Calculated properties

* CsSbF<sub>4</sub> (space group C2, no. 5): r2SCAN meta-GGA volume per atom 21.7 Å3/atom [experiment: CsSbF4 (Pbam): volume = 20.03 Å³/atom (diffraction)]